DFT results

BaPbAl$_{4}$Se$_{4}$Te$_{4}$ in C222; N12; computed smallest direct gap: 2.081 eV
Sc6S2OSe6 in Imm2, -2.4% biaxial strain in the (001) plane; PBEsol; computed smallest direct gap: 2.160 eV
intermetallic LiNbRhGa in F$\bar{4}$3m; HSE06; computed smallest direct gap: 1.520 eV; G$_{VRH}$: 88.51 GPa; Young's modulus (Voigt–Reuss–Hill average): 226.5 GPa; C$_{11}$: 240.6 GPa; C$_{12}$: 136.2 GPa; C$_{44}$: 126.1 GPa
Rb2SrCdSb2 in P-4m2; MS2; computed smallest direct gap: 0.853 eV
CH7F5N6O2S in P-1, at 3 GPa; rVV10; computed smallest direct gap: 2.459 eV
AgAuCdSiSe$_{4}$ in I$\bar{4}$; HSE06; computed smallest direct gap: 0.988 eV
RhTeCl in C2/m; rev-vdW-DF2; computed smallest direct gap: 0.687 eV [measured: band gap = 0.7 eV (295 K, transmission EELS excitation onset)]
ordered InP$_{0.4}$As$_{0.6}$ in I$\bar{4}$m2; HSE06; computed smallest direct gap: 0.760 eV [measured: InP0.4As0.6 (alloy, F-43m): band gap = 0.79 eV (film, 77 K, photoluminescence)]
calcium niobium nitride (Ca$_{2}$NbN$_{3}$) in C2/c; HSE06; computed smallest direct gap: 3.515 eV
HfSn$_{2}$S$_{5}$Se in Cm, at p = 0.5 GPa; HSE06; computed smallest direct gap: 1.863 eV
ordered Zn$_{0.5}$Hg$_{0.5}$S$_{0.25}$Se$_{0.75}$ in R3m, constrained to the Cd$_{2}$Hg$_{2}$SSe$_{3}$ lattice; HSE06; computed smallest direct gap: 0.376 eV
CS$_{2}$ in Pa$\bar{3}$, -0.8% (001) biaxial strain; HSE06+D3; computed smallest direct gap: 4.452 eV; energy relative to the unstrained structure: 0.126 meV per atom; direction-averaged in-plane stress σ$_{ip}$ (positive for tension): -0.024 GPa
CO$_{2}$ in P4$_{2}$/mnm, at p = 4 GPa; HSE06+D3; computed smallest direct gap: 9.257 eV; G$_{VRH}$: 9.06 GPa; Young's modulus (Voigt–Reuss–Hill average): 24.63 GPa; C$_{11}$: 32.86 GPa; C$_{12}$: 29.11 GPa; C$_{13}$: 25.06 GPa [measured: CO2 (solid, Pa-3) at ambient pressure: Young's modulus = 13.12 GPa (80 K)]
CdSbSe2I in C2/m; HSE06; computed smallest direct gap: 1.793 eV
4H-SnS$_{2}$, -1% uniaxial strain parallel to [11$\bar{2}$0]; HSE06+D3; computed smallest direct gap: 2.542 eV; median ħω of optical transitions: 6.789 eV; energy relative to the unstrained structure: 0.954 meV per atom; uniaxial stress (tension positive): -1.263 GPa [measured: unstrained SnS2 (CdI2 type, P-3m1): smallest direct gap = 2.88 eV (single crystal, forbidden direct transitions, optical absorption)]
strontium lanthanum silver selenide (SrLaAgSe$_{3}$) in C2/m, -0.75% (010) biaxial strain; PBEsol; computed smallest direct gap: 0.844 eV